crystal & space group & case & functional & volume [Å³ per atom] & lab value \\
\hline
AgBiTe$_{2}$ (silver bismuth telluride) & R$\bar{3}$m & - & DFT-r2SCAN & 29.7 & AgBiTe2 (P-3m1): volume 29.89 Å³/atom (diffraction) \\
perovskite dysprosium orthogallate & - & - & DFT-r2SCAN & 11.0 & - \\
O$_{6}$SbTlW & Ima2 & - & r2SCAN+rVV10 & 15.0 & - \\
AlCuIn$_{4}$Se$_{8}$ & P$\bar{4}$2m & - & r2SCAN+rVV10 & 26.8 & - \\
La10MgTi7O30 & P3 & - & DFT-HSE06 & 12.3 & - \\
GeNiPd & P4/nmm & - & DFT-r2SCAN & 13.5 & - \\
Br$_{4}$CrLi & P2/c & - & r2SCAN+rVV10 & 24.8 & - \\
Al$_{2}$O$_{7}$Si$_{2}$ & P2$_{1}$/c & - & DFT-r2SCAN & 10.4 & - \\
PbZrO3 & Amm2 & - & DFT-r2SCAN & 14.7 & volume 14.36 Å³/atom (diffraction) \\
MgTe$_{4}$Ti$_{2}$ & C2/m & - & DFT-r2SCAN & 26.5 & - \\
filled skutterudite Fe$_{4}$P$_{12}$Y & - & - & DFT-r2SCAN & 13.7 & - \\
SbThZr & I4/mmm & - & r2SCAN+rVV10 & 26.9 & - \\
CLu$_{2}$ & R$\bar{3}$m & - & DFT-r2SCAN & 20.6 & - \\
Co$_{5}$Ga$_{4}$Mn & R$\bar{3}$m & - & DFT-r2SCAN & 11.7 & - \\
AgCdGaTe$_{3}$ & Cm & - & DFT-r2SCAN & 32.3 & - \\
Al$_{6}$Cu$_{6}$Tb & Immm & - & DFT-r2SCAN & 14.3 & - \\
CsCl-type calcium oxide & - & - & DFT-r2SCAN & 12.2 & CaO (Fm-3m): volume 13.92 Å³/atom (300 K, diffraction) \\
Ge$_{2}$Li$_{4}$Th & P4$_{2}$/mnm & - & DFT-r2SCAN & 18.5 & - \\
GaNi$_{2}$Tm$_{6}$ & Immm & - & DFT-r2SCAN & 23.0 & - \\
HgNa$_{2}$Se$_{4}$Sn & I$\bar{4}$ & - & DFT-r2SCAN & 30.9 & - \\
HoNiCu4 & P-6m2 & - & DFT-r2SCAN & 14.0 & - \\
BeCdSe$_{2}$ & I$\bar{4}$2d & - & r2SCAN+rVV10 & 21.9 & - \\
Cs2Mg3SnP4 & Cm & - & DFT-r2SCAN & 28.1 & - \\
Mn3O5(OH) & Pnma & - & DFT-r2SCAN & 9.4 & - \\
Cu2GaO2(BO3) & P21/c & - & r2SCANh & 9.5 & - \\
Cl$_{2}$Tl & I4$_{1}$/a & - & HSEsol & 30.9 & - \\
As$_{3}$Fe$_{4}$Ge & R3 & NM calculation & DFT-r2SCAN & 12.8 & - \\
Au$_{2}$C$_{3}$Ti$_{5}$ & R$\bar{3}$m & - & DFT-r2SCAN & 13.1 & - \\
Mg$_{2}$Ni$_{3}$O$_{5}$ & Immm & - & r2SCAN+U & 9.2 & - \\
LaPtSc & P4/nmm & - & DFT-r2SCAN & 25.0 & - \\
KSiH$_{3}$ (potassium silanide) & Pnma & - & HSE06+D3 & 14.8 & volume 16.26 Å³/atom (diffraction) \\
ordered Hf$_{0.75}$Zr$_{0.25}$O$_{2}$ & I$\bar{4}$2m & - & DFT-r2SCAN & 11.2 & - \\